How well do first-principles methods describe C8H10FeO4 (P-1)?

Volume
- calculated, r²SCAN+rVV10: 8.95 Å³/atom
- measured: 9.39 Å³/atom (298 K, diffraction)